Computed values

We ran PET-OMAD-S (machine-learned potential) on ScPt7 [Fm-3m] (remark: without LO-TO splitting) and found that its top zone-centre optical mode is 224 cm-1.
When Cs2UO2Br4 [C2/m] is calculated with GGA-PBEsol (remark: without LO-TO splitting), the top zone-centre optical mode is 889 cm-1.
When Rh2CoIn [I4/mmm] is calculated with r2SCAN meta-GGA (remark: doubtful: the cell isn't fully relaxed; without LO-TO splitting), the top zone-centre optical mode is 218 cm-1.
We ran HSE06+D3(BJ) on CH3SiNO [Pnma] (at p = 4 GPa) (remark: without LO-TO splitting) and found that its top zone-centre optical mode is 2414 cm-1.
We ran MACE-MPA-0 (machine-learned potential) on Hg2Mn3Se4Te [Imm2] (remark: without LO-TO splitting) and found that its top zone-centre optical mode is 196 cm-1.
We ran GGA-PBEsol on K2SnCl4I2 [I4/mmm] (remark: without LO-TO splitting) and found that its top zone-centre optical mode is 286 cm-1.
When Zn2Ge3O8 [C2/m] is calculated with MACE-MPA-0 (machine-learned potential) (remark: without LO-TO splitting), the top zone-centre optical mode is 693 cm-1.
When C2N2O3 [Pnma] is calculated with r2SCAN+D3(BJ) (remark: without LO-TO splitting), the top zone-centre optical mode is 2267 cm-1.
Measurements on Si0.5Ge0.5 (diamond-type random alloy, Fd-3m) find a highest zone-centre phonon of 490 cm⁻¹ (film, 300 K, Raman scattering). We ran PET-MAD-S 1.6 (machine-learned potential) on SiGe [P-6m2] (+1.5% (10-10) biaxial strain, out-of-plane dimension fixed) (remark: without LO-TO splitting) and found that its top zone-centre optical mode is 446 cm-1.
We ran GGA-PBEsol on TaNb2VN4 [Pmm2] (+3% (001) biaxial strain) (remark: without LO-TO splitting) and found that its top zone-centre optical mode is 620 cm-1.
We ran EAM (force field) on TaWCo4 [P-3m1] (remark: without LO-TO splitting) and found that its top zone-centre optical mode is 414 cm-1.
We ran GGA-PBEsol on Co3Ga2B2 [Cmmm] (remark: without LO-TO splitting) and found that its top zone-centre optical mode is 878 cm-1.
When Ga5AlN4P2 [R3] is calculated with PET-OMAD-S (machine-learned potential) (remark: without LO-TO splitting), the top zone-centre optical mode is 621 cm-1.
We ran PET-MAD-S 1.6 (machine-learned potential) on Mg3RuPd2InPb2 [Amm2] (remark: without LO-TO splitting) and found that its top zone-centre optical mode is 232 cm-1.
When CF4 [C2/c] is calculated with HSE06+D3 (remark: without LO-TO splitting), the top zone-centre optical mode is 1333 cm-1.
We ran PET-MAD-S 1.6 (machine-learned potential) on Rh3Zn2Sb [P-3m1] (remark: without LO-TO splitting) and found that its top zone-centre optical mode is 199 cm-1.